Computed values

At the r2SCAN meta-GGA level, Mo5W7 in C2/m shows an average volume per atom of 15.8 Å³ per atom.
At the HSE06 hybrid DFT level, an ultrathin sheet of Ge6SnTe8 in R-3 (thickness of 2 layers) shows a theoretical band gap Eg of 0.43 eV.
According to r²SCAN+D3(BJ), a neutral Te interstitial in Sr3Sb2S4Te2 in R-3m (33-atom cell, from the pure elements) has a formation energy of 2.03 eV.
According to DFT (PBEsol), the (101) surface of Y2RhAl4Ge2 in I4/mmm (8.1 Å film) has a theoretical band gap Eg of 0.00 eV.
According to DFT (PBEsol), MoCaO4 in P2/c has an average volume per atom of 12.6 Å³ per atom. As measured, MoCaO4 (I41/a) has a volume of 12.99 Å³/atom (298 K, diffraction).
At the MS-PBEl level, neutral oxygen in an interstitial position (O_i) in SnPd14Zr in P4/mmm (simulation box of 32 atoms) shows an average DOS within approximately ±0.4 eV of the Fermi level of 0.935 states/eV per atom.
At the HISS level, Pt2La2Ca in P4/mbm shows an average DOS within approximately ±0.4 eV of the Fermi level of 0.627 states/eV per atom.
According to HSE06 hybrid DFT, the (1 0 0) ordered Si0.5Ge0.5 surface in C2 (12.3 Å layer with hydrogen surface passivation) has a theoretical band gap Eg of 1.75 eV. As measured, Si0.5Ge0.5 (alloy, amorphous) has an optical gap of 1.43 eV (film, hydrogenated a-Si,Ge:H, about 50 at.% Ge, magnetron sputtered, Tauc plot).
According to r2SCAN meta-GGA, the (100) surface of Ca2Ag in I4/mmm (3.7 Å film) has a work function Φ of 3.27 eV.
According to DFT-LDA, the (11-20) IrRbTe2 surface in R-3m (10.3 Å thick film) has an IP of 3.43 eV.
At the r2SCAN meta-GGA level, the (0 1 0) Ni5Si surface in Pmmn (10.9 Å thick film) shows an average DOS within approximately ±0.2 eV of the Fermi level of 0.828 states/eV per atom, a degree of spin polarisation around EF of -56.53 % and a maximum local spin moment of 0.540 μB.
According to DFT-LDA, Zr4Co7Ge6 in Im-3m has an average DOS within approximately ±0.4 eV of the Fermi level of 0.571 states/eV per atom.
At the DFT (PBEsol) level, the (0 1 0) AgNaF2 surface in R-3m (9.8 Å thick film) shows an IP of 5.55 eV.
According to HSE06 hybrid DFT, ordered Ta2Ge0.5Si0.5 in P4/mcc (remark: doubtful: it includes the strain energy of another functional's geometry) has a formation energy from the elements of -0.54 eV per atom.
According to PET-OMAD-S (machine-learned potential), Sc substituting for Cd in CdCN2 in R-3m (1 in 13) has a substitution energy of -4.84 eV.
At the r2SCAN meta-GGA level, a slab cut parallel to the (001) plane of Ni6CoHf2 (thickness ≈ 12 Å, indices referred to the ordered cell, Pd substituted for the outermost Ni) shows a magnetic moment per atom of 0.22 Bohr magnetons per atom.